First-principles data

[r²SCAN] zinc rhodate (ZnRh2O4) (Fd-3m): volume = 11 Å3/atom [experiment: volume 11.12 Å³/atom (diffraction)]